Calculated properties

PET-MAD-S 1.6+D3(BJ) (machine-learned potential) run on Hf4ZrS2Se8 [No. 164], at 6 GPa finished: mean atomic volume = 22 A^3/atom
PBEsol run on intermetallic FeGa13 [No. 12] finished: density = 6.725 g/cm³, avg. NN distance rNN = 2.597 Å, unit-cell parameter a = 9.916 Å, unit-cell parameter b = 7.381 Å, lattice parameter c = 6.876 Å, conventional-cell β = 109.2 degrees
Stillinger-Weber (force field) run on mercury zinc telluride HgZnTe2 [No. 115] finished: mean atomic volume = 31 A^3/atom
r²SCAN run on Sn3Si5C4Ge4 [No. 156] finished: near-Fermi-level density of states (DOS, window half-width ≈ 0.4 eV) = 0.126 states/eV per atom
SevenNet-0 (machine-learned potential) run on strontium zirconium titanium oxide Sr2ZrTiO6 [No. 87] finished: mean atomic volume = 13 A^3/atom
LDA run on Sr2TiNbSe6 [P-3m1], on the lattice of Ba2TiNbSe6 finished: computed bandgap = 0.0 eV
PBEsol run on K4ZnAsP [R3m], +1.5% uniaxial strain along [11-20] finished: computed Eg (direct) = 0.902 eV
PBEsol run on titanium nitride TiN finished: C44 = 174.1 GPa, isotropic Poisson ratio (VRH) = 0.223, aggregate compressional wave velocity VP = 10.20 km s⁻¹, S-wave velocity of the polycrystalline material = 6.091 km s⁻¹, ΘD (elastic) = 954.7 K; vs lab value: C44 = 163 GPa (cubic), Poisson's ratio = 0.23 (298 K), longitudinal speed of sound = 9.4 km/s (Brillouin scattering), transverse speed of sound = 5.72 km/s (Brillouin scattering), Debye temperature = 636 K (rock-salt (B1))
r²SCAN run on rock-salt InN [No. 225], -0.75% uniaxial strain along [001] (remark: without LO-TO splitting) finished: highest phonon wavenumber at q = 0 (without LO–TO splitting) = 313 1/cm; vs lab value: InN (F-43m): highest zone-centre phonon = 457 cm⁻¹ (film, Raman scattering)
PET-OMAD-S (machine-learned potential) run on Cd3Zn3S5Se [Cm] finished: mean atomic volume = 22 A^3/atom
r²SCAN run on cesium potassium scandium iodide Cs2KScI6 [No. 225] (remark: doubtful) finished: hole effective mass (harmonic mean over directions) = 1.222 m₀
LDA run on Li2NbSbO6 [No. 146], R3 order with 77% unlike pairs finished: mean atomic volume = 10 A^3/atom
LDA run on 2H delafossite CuGaO2, -1% biaxial strain in the (11-20) plane finished: mean atomic volume = 10 A^3/atom; vs lab value: unstrained CuGaO2 (R-3m): volume = 11.32 Å³/atom (diffraction)
PBEsol run on lead tin selenide Pb4SnSe5 [No. 166], +1% biaxial strain in the (0001) plane, other dimensions held finished: strain-induced change in total energy = 1.951 meV/atom, average in-plane stress (tensile positive) = 1.137 GPa
PBE run on 14H-SiC, +0.75% biaxial strain in the (10-10) plane finished: computed bandgap = 1.7 eV; vs lab value: unstrained SiC (4H, P63mc): band gap = 3.2 eV (indirect)
LDA run on ScAl6C2Te2 [No. 6] finished: near-Fermi-level density of states (DOS, window half-width ≈ 0.4 eV) = 0.306 states/eV per atom